First-principles data

- orthorhombic TaO2F (space group Imma, #74): HSE06 calculated band gap 4.09 eV; vs experiment: TaO2F (Pm-3m): optical gap = 4.1 eV (powder, diffuse reflectance)
- tetragonal Ti2HfNbC4 (space group P4mm, #99), using the Ti2TaNbC4 cell parameters: HISS density of states within about 0.2 eV of the Fermi level 0.152 states/eV per atom
- YScAlN3 (space group P3m1), +2.4% uniaxial strain along [1-100]: r2SCAN volume 11.6 Å³/atom
- cubic GeSi5N8 (space group F-43m, #216), pressure: 2 GPa: G0W0+BSE refractive index at 589 nm with excitons 2.273
- orthorhombic K2AuBr2Cl2 (space group Cmmm, #65): HISS+SOC (remark: without LO-TO splitting) top optical phonon 277 cm-1
- monoclinic SnGeO4 (space group P2/c, #13): PET-OMat-S (machine-learned potential) mean lattice thermal conductivity at 300 K 15.61 W/(m K), mean lattice thermal conductivity at 300 K with a single isotope of each element 16.03 W/(m K)
- orthorhombic Zn5S2Te3 (space group Imm2, #44): PET-OMat-S+D3(BJ) (machine-learned potential) (remark: without LO-TO splitting) top optical phonon 301 cm-1
- La2Ni8SiGe (space group Immm): HSE06 calculated band gap 0.00 eV
- rhombohedral Ti2CoAl3 (space group R-3m, #166): PBEsol elastic constant C33 276.5 GPa, elastic constant C44 104.0 GPa, Poisson's ratio (Hill average) 0.215, longitudinal speed of sound in a polycrystal 7.790 km/s, transverse speed of sound in a polycrystal 4.691 km/s, elastic Debye temperature 634.2 K
- orthorhombic HfRhPtAu (space group Pmmm, #47): PBEsol volume 15.9 Å³/atom
- orthorhombic In3BP3Sb (space group Amm2, #38): PET-OMat-S (machine-learned potential) bulk modulus 62 GPa
- rhombohedral Mo2GaC (space group R3m, #160): r2SCAN density of states within about 0.2 eV of the Fermi level 0.485 states/eV per atom, mean Fermi velocity 4.779 10⁵ m/s, Drude plasma energy (mean over directions) 5.070 eV, Drude plasma energy (in the basal plane) 5.737 eV, Drude plasma energy (along c) 3.357 eV, resistivity times mean free path, ρλ (mean over directions) 11.19 10⁻¹⁶ Ω m²
- ZrCu4Ga (space group F-43m): SOGGA volume 13.4 Å³/atom
- orthorhombic Al3PAs2 (space group Imm2, #44), pressure: 8 GPa: PBEsol lowest optical phonon at the zone centre (negative if imaginary) 77.61 cm⁻¹, mean lattice thermal conductivity at 300 K 34.58 W/(m K), mean lattice thermal conductivity at 300 K with a single isotope of each element 34.58 W/(m K)
- anticotunnite Li2S, (100) plane strained biaxially by -1.5%, remaining dimensions unchanged: PBEsol energy relative to the unstrained cell 2.330 meV/atom, mean in-plane stress, positive in tension -1.841 GPa
- rhombohedral GaAlSb2 (space group R3m, #160): HSE06 calculated smallest direct gap 0.964 eV
- tetragonal Sr3Sc2O5Te (space group P4/mmm, #123): PBEsol lowest optical phonon at the zone centre (negative if imaginary) -37.28 cm⁻¹, onset of strong absorption (10 per μm) 3.523 eV, reflectance at 589 nm 18.73 %, refractive index at 589 nm 2.526, extinction coefficient at 589 nm 0.000, refractive index at 193 nm 2.079
- orthorhombic BaSrMg4In2Ga2 (space group Amm2, #38): HISS volume 27.1 Å³/atom
- trigonal KBiF6 (space group P312, #149): r2SCAN (remark: doubtful: it relaxed to a cell whose proportions differ from the given one's by over 8%) energy of formation -2.37 eV/atom
- fluorite-type SrCl2 (space group Fm-3m), -1.2% biaxial strain in the (111) plane: PBEsol lowest optical phonon at the zone centre (negative if imaginary) 136.6 cm⁻¹, mean lattice thermal conductivity at 300 K 2.954 W/(m K), lattice thermal conductivity across the c axis at 300 K 2.991 W/(m K), lattice thermal conductivity along the c axis at 300 K 2.879 W/(m K), mean lattice thermal conductivity at 300 K with a single isotope of each element 2.976 W/(m K); vs experiment: unstrained SrCl2 (Fm-3m): thermal conductivity = 2.2074 W/(m K) (ceramic, 299.01 K, 99% dense, hot pressed with 3 vol% TiO2, corrected for radiation and TiO2, radial heat flow), thermal conductivity = 2.11 W/(m K) (ceramic, 300 K, hot-pressed, impure, corrected for 3 vol% TiO2 opacifier), thermal conductivity = 2.2074 W/(m K) (ceramic, 299.01 K, hot pressed with 3 vol% TiO2, corrected for TiO2 and radiation, radial heat flow)
- monoclinic Ag5Sn (space group C2, #5), (100) plane strained biaxially by -3%, remaining dimensions unchanged: r2SCAN density of states within about 0.2 eV of the Fermi level 0.262 states/eV per atom, energy relative to the unstrained cell 23.12 meV/atom, mean in-plane stress, positive in tension -7.402 GPa
- La2Zr2O7 (space group C2/m), on the lattice of Y2Zr2O7: vdW-DF calculated smallest direct gap 4.229 eV
- Cd2ZnSe3 (space group I-4m2), at 3 GPa: r2SCAN mean lattice thermal conductivity at 300 K 4.107 W/(m K), lattice thermal conductivity across the c axis at 300 K 4.593 W/(m K), mean lattice thermal conductivity at 300 K with a single isotope of each element 4.183 W/(m K); vs experiment: Cd2ZnSe3 (alloy, P63mc) at ambient pressure: thermal conductivity = 2.449 W/(m K) (295 K, photopyroelectric diffusivity and effusivity)
- ZrTiAs (space group I4/mmm): MACE-MPA-0 (machine-learned potential) (remark: without LO-TO splitting) top optical phonon 293 cm-1